Calculated properties

formula; symmetry; method; remark; result; observed
CdO; P4/nmm; LDA; without LO-TO splitting; highest-frequency Γ mode without LO–TO splitting 449 cm-1; CdO (rocksalt, Fm-3m): highest zone-centre phonon = 262 cm⁻¹ (infrared measurements)
Al6P2As3Sb; Cm, #8; PBEsol; -; average of the 4 shortest interatomic distances from the Al site 2.464 Å; -